Crystal; Symmetry; System; Method; Remark; Result; observed
MgZn2O3; Pmn2_1, #31; -; DFT (PBEsol); -; computed E_g^dir 1.184 eV; MgZn2O3 (alloy, P63mc): band gap 3.99 eV (film, optical transmission)
Hf4CN3; Cmmm, #65; lattice fixed to that of Ti4CN3; r²SCAN+SOC; -; density of states N(E) averaged over approximately E_F ± 0.2 eV 0.214 states/eV per atom; -
MgInNO; Pmc2_1, #26; -; DFT (PBEsol); without LO-TO splitting; highest optical phonon frequency at Γ 585 cm⁻¹; -
Zr2TiS6; C2/m, #12; -; LDA+SOC; -; computed E_gap 0.4 eV; -
AlBN2; Pmn2_1, #31; -1.5% equibiaxial strain in (001); DFT-LDA; -; computed E_gap 4.2 eV; -
Y2B3C; Imm2; -; MACE-MPA-0 (machine-learned potential); -; E_form -0.5 eV per atom; -
NaHgSbTe4; I-4, #82; -; DFT-LDA; -; V/N 34 Å³ per atom; -
Al4NAs2Sb; I-4, #82; -; r2SCAN meta-GGA; -; "ρ 4.045 g/cm3; average nearest-neighbor distance 2.172 Å; unit-cell edge length a 5.482 Å; c lattice constant 10.75 Å; average distance from the Al site to its first coordination shell 1.962 Å"; -